1. orthorhombic SiSe₂ [Ibam], pressurized to 0.5 GPa: r2SCAN+D3(BJ) unit-cell edge length a 5.858 Å, lattice parameter c 5.817 Å, crystal density 3.820 g/cm3, avg. NN distance r_NN 2.278 Å, shortest center-to-vertex distance in the Si coordination polyhedron 2.278 Å, longest center-to-vertex distance in the Si coordination polyhedron 2.278 Å; vs lab value: SiSe2 (Ibam): a = 5.76, b = 6.03, c = 9.76 Å (diffraction, on the paper's own axes); SiSe2 (Ibam) at ambient pressure: density 3.65 g/cm³
2. tetragonal ordered Mg₀.₅Zn₀.₅Hf₀.₅Zr₀.₅ [P4mm]: GGA-PBEsol D(E) averaged from about 0.2 eV below to about 0.2 eV above E_F 0.834 states/eV per atom, isotropic shear modulus μ (Hill approximation) 42.37 GPa, aggregate Young's modulus Y (VRH) 108.0 GPa, elastic modulus C11 133.7 GPa, elastic modulus C12 33.56 GPa, elastic modulus C13 67.14 GPa
3. monoclinic RbCdIrI₄Cl₂ [C2]: HSE crystal density 4.680 g/cm3, avg. NN distance r_NN 2.638 Å, unit-cell edge length a 6.878 Å, unit-cell parameter b 12.74 Å, lattice parameter c 7.941 Å, conventional unit-cell parameter β 98.95 deg
4. rhombohedral Be₃Zn₂SeTe₄ [R3m]: PET-OMAD-S (machine-learned potential) min. optical phonon freq. at Γ (imag. as negative) 38.06 cm^-1
5. tetragonal BaMg₂PtAu [I4mm]: MACE-MPA-0 (machine-learned potential) min. optical phonon freq. at Γ (imag. as negative) 66.91 cm^-1
6. tetragonal AgAlSiS₄ [I-4]: r²SCAN crystal density 3.232 g/cm3, avg. NN distance r_NN 2.214 Å, unit-cell edge length a 5.575 Å, lattice parameter c 9.625 Å, ⟨d_NN⟩ (S site, 3-fold coordination) 2.318 Å
7. rhombohedral ordered Cd₀.₇₅Zn₀.₂₅S₀.₅Te₀.₅ [R3m]: GGA-PBEsol (remark: doubtful: the gap is so narrow that the bands may be crossed or inverted) computed electronic band gap 0.0 eV
8. triclinic ordered W₀.₅Mo₀.₅Se₁.₇₅S₀.₂₅ [P1]: GFN1-xTB (tight binding) (remark: doubtful: it relaxed to a cell whose proportions differ from the given one's by over 8%) mean atomic volume 19 Å³/atom